DFT results

When AlGaInP3 (Imm2, #44) is calculated with r2SCAN+rVV10, the calculated band gap is 1.78 eV.
We ran HSE06@PBE on SnPtS4 (C2/m) and found that its calculated band gap is 1.33 eV.
When an ultrathin sheet of WSeTe (P6_3mc, #186) (1 layer) is calculated with HSEsol, the calculated band gap is 1.95 eV.
When an ultrathin sheet of ordered W0.5Mo0.5SSe (Cm, #8) (2 layers) is calculated with PBE+D3(BJ), the calculated band gap is 1.10 eV. In the lab, W0.5Mo0.5SSe (alloy, P63/mmc) shows an optical gap of 1.74 eV (nanostructure, UV-Vis absorbance).
We ran WC on the (10-10) surface of wurtzite AlAs (P63mc) (13.9 Å film) and found that its calculated band gap is 1.40 eV. When bulk AlAs (F-43m) is measured, the band gap is 2.16 eV (approximate).
When GaIn2As3(11-20) surface (P3m1, #156) (6.3 Å film) is calculated with DFT-PBEsol, the calculated band gap is 0.32 eV.
We ran vdW-DF-C09 on an ultrathin sheet of ordered AgBr0.25Cl0.25I0.5 (I4mm, #107) (1 layer) and found that its calculated band gap is 1.92 eV.
When an ultrathin sheet of NiBr2 (nickel bromide) (R-3m, #166) (3 layers) is calculated with rVV10, the calculated band gap is 0.69 eV. As measured, NiBr2 (R-3m) has a band gap of 3.4 eV (film, 1 layer, 6 K, constant-current STS).
When Sb2STe2 (R3m, #160) is calculated with HSE06@PBE, the calculated band gap is 0.64 eV.
We ran DFT (LDA) on orthorhombic magnesium germanium nitride (Pna2_1, #33) and found that its calculated band gap is 2.97 eV. In experiments on MgGeN2 (Pna21), the band gap is 4.28 eV (film, optical transmittance).
When CdTeMoO6 (P-42_1m, #113) is calculated with DFT (LDA), the calculated band gap is 2.82 eV. As measured, CdTeMoO6 (P-421m) has a band gap of 3.59 eV (tetragonal).
When Ga4In3Al5As12 (P1, #1) is calculated with HSEsol, the calculated band gap is 1.28 eV.